Calculated properties

formula	space group	case	functional	volume [Å³/atom]	expt.
L12 Al₃Y	Pm-3m	-	LDA	18	-
GaAl₃O₆	Pc	+1% uniaxial strain along [010]	PET-OMat-S (machine-learned potential)	9	-
SnInPd	P6₃mc	-	AM05	22	-
MgIn2SiN4	I-42m	-	MACE-MPA-0 (machine-learned potential)	13	-
PdMn₂Zr₃	P4/mmm	-	PBEsol	16	-
NaH	P6₃/mmc	-	LDA	13	NaH (Fm-3m): volume = 14.53 Å³/atom (diffraction)
PdCaP	P6₃/mmc	-	PBEsol	19	-
In₂AgAsSe₂	I-4m2	-	PET-OMAD-S (machine-learned potential)	28	-